First-principles data

With vdW-DF-cx, we obtain for Au3CsSe2 (P-3m1) (remark: doubtful: it relaxed to a cell whose proportions differ from the given one's by over 8%) a volume per atom of 28.0 Å³ per atom. Experimentally, it has a volume of 29.64 Å³/atom (diffraction).